Within WC, Li2AgSn [F-43m, No. 216] is found to have a volume of 17.2 Å³/atom. When it is measured, the volume is 17.58 Å³/atom (diffraction). Within GGA-PBEsol, Pb [Fm-3m, No. 225] (at 1 GPa) is found to have a calculated band gap of 0.00 eV. Measurements on Pb (Fm-3m) at ambient pressure find a band gap of 0 eV (a metal, no gap). Within PBE0, zincblende BP (+2.4% uniaxial strain along [111]) is found to have a calculated smallest direct gap of 4.648 eV. Experiment gives BP (F-43m) a smallest direct gap of 4.25 eV (film, photo- and electroreflectance). rhombohedral GeSe [R3m, No. 160] was studied in r²SCAN, where its volume equals 23.5 Å³/atom. Experimentally, GeSe (Pnma) has a volume of 22.91 Å³/atom (diffraction).